First-principles data

Task: estimate the PBEsol result for Ta2MoC2Si [I4mm] (remark: without LO-TO splitting).
Answer: highest zone-center phonon frequency 676 cm⁻¹

Task: estimate the HSE06 result for rocksalt HfC [Fm3̄m] (+1% axial strain in the [110] direction) (remark: without LO-TO splitting).
Answer: highest zone-center phonon frequency 428 cm⁻¹

Task: estimate the PBEsol result for monoclinic ZrWVN₂ [Cc] (remark: without LO-TO splitting).
Answer: highest zone-center phonon frequency 654 cm⁻¹

Q: What does r2SCAN+D3(BJ) give for 1T-VS₂ [P3̄m1] (+3.38% [112̄0]/[0001] shear strain) (remark: without LO-TO splitting)?
A: The highest zone-center phonon frequency is 397 cm⁻¹.
When unstrained VS2 (P-3m1) is measured, the highest zone-centre phonon is 390 cm⁻¹ (powder, 5 K, far-infrared absorption in a CsI pellet).

Task: estimate the PBEsol result for tetragonal Ti₅ZnAl₄ [P4/mmm] (remark: without LO-TO splitting).
Answer: highest zone-center phonon frequency 315 cm⁻¹

Q: What does HSE06 give for trigonal InGa₂Al₃Sb₆ [P3m1] (under 4 GPa) (remark: without LO-TO splitting)?
A: The highest zone-center phonon frequency is 355 cm⁻¹.

Q: What does MACE-MPA-0 (machine-learned potential) give for rhombohedral Na₂HfTeO₆ [R3̄] (remark: without LO-TO splitting)?
A: The highest zone-center phonon frequency is 779 cm⁻¹.

Task: estimate the AM05 result for tetragonal Nb₂Ag [I4/mmm] (remark: without LO-TO splitting).
Answer: highest zone-center phonon frequency 220 cm⁻¹